| Compound | Space group | System | Functional | Remark | Result | measured |
|---|---|---|---|---|---|---|
| C$_2$H$_6$Zn | P2$_1$/c | under 1 GPa pressure | HSE06+D3 | - | volume 9.0 Å³/atom | C2H6Zn (P21/c) at ambient pressure: volume = 10.61 Å³/atom (150 K, diffraction) |
| AgPt$_6$Fe | P4/mmm | - | DFT-PBEsol | doubtful | magnetocrystalline anisotropy (positive for an easy axis) 0.190 meV/atom; magnetocrystalline anisotropy per volume (positive for an easy axis) 2.064 MJ/m³ | - |
| BeGePSb | Cc | - | DFT-r2SCAN | - | mean distance from the Ge site to its 4 nearest neighbours 2.491 Å | - |
| Mn$_2$TiTe$_6$ | C2/m | [010]–[001] shear strain: +3% | PBEsol+DMFT | - | largest lasting moment of a d shell in the paramagnet 2.902 μB; largest instantaneous moment of a d shell 3.179 μB | - |